First-principles data

ordered InTe0.5S0.5 (Ima2)
functional: DFT (PBEsol)
formation energy per atom: -0.32 eV per atom

ordered HgTe0.6S0.4 (I4/mmm)
functional: DFT (PBEsol)
formation energy per atom: -0.02 eV per atom

BaSrGe2O6 (P4/mmm)
functional: r2SCAN meta-GGA
remark: doubtful: it includes the strain energy of another functional's geometry
formation energy per atom: -2.40 eV per atom

GeCPb6 (Cm)
functional: r2SCAN meta-GGA
formation energy per atom: 0.38 eV per atom

Pd3NiGe4 (Pm)
functional: RPBE
formation energy per atom: -0.38 eV per atom

W5Mo2C7 (Cm)
functional: r2SCAN meta-GGA
formation energy per atom: -0.23 eV per atom

MgMn2SbBi (P3m1)
functional: RPBE
remark: doubtful: it includes the strain energy of another functional's geometry
formation energy per atom: 0.38 eV per atom

ordered Sn0.25Si1.25Ge0.5C (Cm)
functional: DFT (PBEsol)
formation energy per atom: 0.36 eV per atom

ScGe2SbSe5 (P3m1)
functional: rev-vdW-DF2
formation energy per atom: -0.65 eV per atom

Ta2NbMo2C5 (I4/mmm)
functional: PET-OMat-S (machine-learned potential)
formation energy per atom: -0.30 eV per atom

PbPtH6 (R-3m)
functional: DFT (PBE)
formation energy per atom: 0.10 eV per atom

rock-salt HfN (Fm-3m)
functional: optB88-vdW
formation energy per atom: -2.10 eV per atom
lab value: formation enthalpy -88.2 kcal/mol (B1, 298 K)

cubic barium titanate
functional: DFT (PBEsol)
formation energy per atom: -3.22 eV per atom
lab value: BaTiO3 (P4mm): formation enthalpy -1660 kJ/mol (298 K, Barin's thermochemical tables)

IrNi2Cu2 (R-3m)
functional: PET-OMat-S (machine-learned potential)
formation energy per atom: 0.04 eV per atom

ordered LiTa0.5Nb0.5O3 (R-3)
functional: PW91
remark: doubtful: it includes the strain energy of another functional's geometry
formation energy per atom: -2.68 eV per atom

BiRuAl2O6 (R3)
functional: DFT (PBEsol)
formation energy per atom: -1.95 eV per atom

ordered In0.75Ga0.25Sb (P-43m)
functional: PET-OMAD-S (machine-learned potential)
formation energy per atom: -0.08 eV per atom

ordered Sn0.5Si0.5O2 (F-43m)
functional: r2SCAN meta-GGA
formation energy per atom: -2.19 eV per atom

dicalcium nitride (Ca2N) (R-3m)
functional: rSCAN
remark: doubtful: it includes the strain energy of another functional's geometry
formation energy per atom: -0.91 eV per atom

CsCl-type LiHg
functional: DFT (PBE)
formation energy per atom: -0.38 eV per atom
lab value: formation enthalpy -88 kJ/mol

Ni4GeSi3 (Pm)
functional: DFT-LDA
formation energy per atom: -0.48 eV per atom

ordered HfSn0.5Si0.5O4 (Imm2)
functional: DFT (PBEsol)
remark: doubtful: it includes the strain energy of another functional's geometry
formation energy per atom: -2.81 eV per atom

ordered Cs0.5Rb0.5GeBr3 (Pm)
functional: DFT-LDA
remark: doubtful: it includes the strain energy of another functional's geometry
formation energy per atom: -1.30 eV per atom

ScBiFe2O6 (R3), spins ferromagnetic
functional: DFT (PBE)
formation energy per atom: -1.69 eV per atom

BaTaNb2O6 (Cm)
functional: RPBE
remark: doubtful: it includes the strain energy of another functional's geometry
formation energy per atom: -2.02 eV per atom

indium phosphate (InPO4) (Cmmm)
functional: DFT (PBEsol)
formation energy per atom: -1.68 eV per atom

ZrTi5C2N2 (C2)
functional: r2SCAN meta-GGA
formation energy per atom: -1.20 eV per atom

Cr3MoAs4 (P2/m)
functional: DFT (PBEsol)
formation energy per atom: -0.12 eV per atom

CoSnS3 (R3c), spins ferromagnetic
functional: DFT (PBE)
formation energy per atom: -0.28 eV per atom

ZrReS2Te2 (P-6m2)
functional: PET-OMat-S (machine-learned potential)
remark: doubtful: it includes the strain energy of another functional's geometry
formation energy per atom: -0.38 eV per atom

Li3NbTe3S (R3m)
functional: DFT (PBE)
formation energy per atom: -0.81 eV per atom

VPtTe4 (C2/m)
functional: PBE+D3(BJ)
formation energy per atom: -0.27 eV per atom